First-principles data

Crystal; Symmetry; Case; measured; Method; Remark; Result
Rh3Ni; I4/mmm, no. 139; neutral missing nickel atom, supercell of 32 atoms; -; HSE06; -; "DOS near EF (about ±0.4 eV) 0.639 states/eV per atom; spin polarisation of the electronic states near the Fermi level -13.10 %; net spin magnetization integrated over the cell 15.3 Bohr magnetons; maximum local spin moment 1.423 Bohr magnetons"
HfZrPtTe6; P3m1, no. 156; neutral missing tellurium atom (site 5 of 6), supercell of 36 atoms; -; HSE06+D3(BJ); -; DOS near EF (about ±0.4 eV) 0.229 states/eV per atom
Au3Ag7Al; P3; neutral Ag vacancy (next to 9 Ag and 3 Au), 33-atom cell; -; TM; -; DOS near EF (about ±0.4 eV) 0.292 states/eV per atom
Hf2RhNiCu2Al2; P-4m2, no. 115; palladium substituting for rhodium, on 1 of 4 sublattice sites; -; TM; -; DOS near EF (about ±0.4 eV) 0.488 states/eV per atom
YAu5; F-43m; neutral Y vacancy, 24-atom cell; -; TM; -; DOS near EF (about ±0.4 eV) 0.428 states/eV per atom
PtCu3Zn4; Pmma, no. 51; gallium substituting for zinc (site 2 of 2), on 1 of 16 sublattice sites; -; r2SCAN+SOC; -; DOS near EF (about ±0.4 eV) 0.282 states/eV per atom
Mg6LaCu2; P4/mmm, no. 123; manganese substituting for copper, 25% Mn substitution; -; AM05; doubtful: the k-mesh, or the interpolation on it, may be too coarse; "DOS near EF (about ±0.4 eV) 0.585 states/eV per atom; spin polarisation of the electronic states near the Fermi level -10.52 %"
ZrPt5Sb; P4/mmm, no. 123; tantalum substituting for zirconium, on 1 of 4 sublattice sites; -; r2SCAN+SOC; -; DOS near EF (about ±0.4 eV) 0.494 states/eV per atom
antiperovskite La3InN; -; carbon substituting for nitrogen, 25% C substitution; -; r2SCAN+rVV10; -; DOS near EF (about ±0.4 eV) 0.473 states/eV per atom
L12 MnPt3; Pm-3m; -; ordered moment 3.6 μB (for Mn, 77 K, neutron diffraction with magnetization); r2SCAN; -; "DOS near EF (about ±0.4 eV) 0.683 states/eV per atom; spin polarisation of the electronic states near the Fermi level 11.26 %; maximum local spin moment 4.120 Bohr magnetons"
Sc9In3O2; P-3m1, no. 164; sulfur substituting for oxygen, on 1 of 4 sublattice sites; -; r2SCAN; -; DOS near EF (about ±0.4 eV) 0.877 states/eV per atom
PtNiAl2; I-4m2, no. 119; silver substituting for platinum, on 1 of 9 sublattice sites; -; HSE06; -; DOS near EF (about ±0.4 eV) 0.169 states/eV per atom
MoAs; P3m1, no. 156; bismuth substituting for arsenic, on 1 of 18 sublattice sites; -; r2SCAN; -; DOS near EF (about ±0.4 eV) 0.463 states/eV per atom
Pt; I4/mmm; Au substituting for Pt, 1 in 32; -; rMS-RPBEl; -; DOS near EF (about ±0.4 eV) 1.049 states/eV per atom
Ba2SrTaO6; P2_1/c, no. 14; sodium substituting for strontium, on 1 of 4 sublattice sites; -; LDA; -; DOS near EF (about ±0.4 eV) 0.965 states/eV per atom
4Ha-TaSe2; -; sulfur substituting for selenium (site 1 of 4), on 1 of 24 sublattice sites; -; HSE06+D3(BJ); -; DOS near EF (about ±0.4 eV) 0.548 states/eV per atom
ZrB2; P-3m1, no. 164; nickel substituting for zirconium, on 1 of 18 sublattice sites; -; HISS; -; DOS near EF (about ±0.4 eV) 0.125 states/eV per atom
HfZr2Ti2N5; Immm, no. 71; -; -; HSE06; -; DOS near EF (about ±0.4 eV) 0.331 states/eV per atom
AgIn6Au5Sn3; P1, no. 1; neutral antisite gold on the indium sublattice (site 5 of 6), supercell of 30 atoms; -; optB88-vdW; -; DOS near EF (about ±0.4 eV) 0.355 states/eV per atom
RhCoPd2As2; P-4m2; Zn substituting for Pd, 1 in 8; -; r2SCAN; -; DOS near EF (about ±0.4 eV) 0.383 states/eV per atom
La3Au8In3; P-1; neutral Au-on-La antisite (17-fold site), 28-atom cell; -; r2SCAN; -; DOS near EF (about ±0.4 eV) 0.449 states/eV per atom
Ba3ScZr2O9; P-3m1, no. 164; strontium substituting for barium (site 2 of 2), on 1 of 6 sublattice sites; -; HSE06; -; DOS near EF (about ±0.4 eV) 0.472 states/eV per atom
Mo4BSi; P4/mcc; -; -; HSE12s; -; DOS near EF (about ±0.4 eV) 0.557 states/eV per atom
BaAlP2O8; P-3m1, no. 164; neutral missing phosphorus atom, supercell of 36 atoms; -; WC; doubtful: the average over energy may be far from the value at the Fermi level itself, and can even change the other way; DOS near EF (about ±0.4 eV) 0.484 states/eV per atom